Computed values

When a 2D slab of WMoReS$_6$ [Cm] (2L) is calculated with rev-vdW-DF2, the work function is 4.45 eV.

When a (111)-oriented surface of Fe [Fm$\bar{3}$m] (thickness t = 15.7 Å) is calculated with DFT-PBEsol (remark: doubtful), the mean distance to the nearest neighbour is 2.371 Å, the distance between the film's outermost nuclei is 13.63 Å and the shortest distance between two atoms is 2.341 Å.

When MgY [P$\bar{6}$m2] is calculated with DFT-PBEsol, the density of states within about 0.4 eV of the Fermi level is 1.067 states/eV per atom.

We ran DFT-PBEsol on a (001)-oriented surface of LaTiGe$_2$ [Cmcm] (thickness t = 4.1 Å) and found that its surface energy is 1.41 J/m2.

We ran optB86b-vdW on orthorhombic PtSi [Pnma] (remark: doubtful: it includes the strain energy of another functional's geometry) and found that its formation energy is -0.64 eV/atom. In the lab, PtSi (Pnma) shows a formation enthalpy of -120 kJ/mol (298.15 K).

We ran PBE+D3 on a neutral F interstitial in rutile MgF2 [P42/mnm] (under -2.4% of biaxial strain in the (001) plane, 24-atom cell) and found that its net spin moment of the cell is 1 μB and its largest spin moment on one atom is 0.432 μB.

When Hf$_\text{W}$ in ordered W$_{0.4}$Mo$_{0.6}$N [P$\bar{6}$m2] (with 25% hafnium) is calculated with DFT-PBEsol, the lattice constant a is 2.866 Å, the lattice constant c is 14.25 Å, the mean distance from the doped site to its 6 nearest neighbours is 2.284 Å and the change in volume per atom is 1.332 %.

We ran DFT-PBEsol on Zn5CdSe3Te3 [P31m] and found that its formation energy is -0.50 eV/atom.